tetragonal TiW₅Sb₂ [P4̄m2] by PBEsol => volume 16.4 Å³/atom
monoclinic CuBO₂ [C2/c] by HSE06+D3 => volume 10.9 Å³/atom
LiCuAl2Te4 [I-4] by r2SCAN => volume 28.5 Å³/atom
tetragonal sodium tetraiodoindate [I4̄] by LDA (remark: doubtful: it relaxed to a cell whose proportions differ from the given one's by over 8%) => volume 41.3 Å³/atom [expt.: NaInI4 (P21/c): volume 42.34 Å³/atom (diffraction)]